Simulation summary

r2SCAN+rVV10 run on CaP4 (P41212) finished: volume = 22.9 Å³/atom
r2SCAN+rVV10 run on mercury indium sulfide (I-4) finished: volume = 25.4 Å³/atom; vs experimental value: HgIn2S4 (Fd-3m): volume = 22.57 Å³/atom (diffraction)